First-principles data

With r2SCAN+U, we obtain for Bi2MgFeO6 (R3) a volume of 12.6 Å³/atom.
With r2SCAN+U+rVV10, we obtain for Cl₄CoLi₂ (Cmmm, orthorhombic) a net magnetization of 0.00 μB per atom. In the lab, it shows a saturation moment per atom of 0.34 μB (powder, in a saturating field, 2.5 K, SQUID magnetisation at 70 kOe).
Calculations on CuMnNaTe₂ (P6₃/mmc, hexagonal) with DFT (r2SCAN) yield a calculated VBM–CBM gap of 0.85 eV.
With r2SCAN+rVV10, we obtain for EuH₂O₂ (P3̄m1, trigonal) a calculated VBM–CBM gap of 0.00 eV.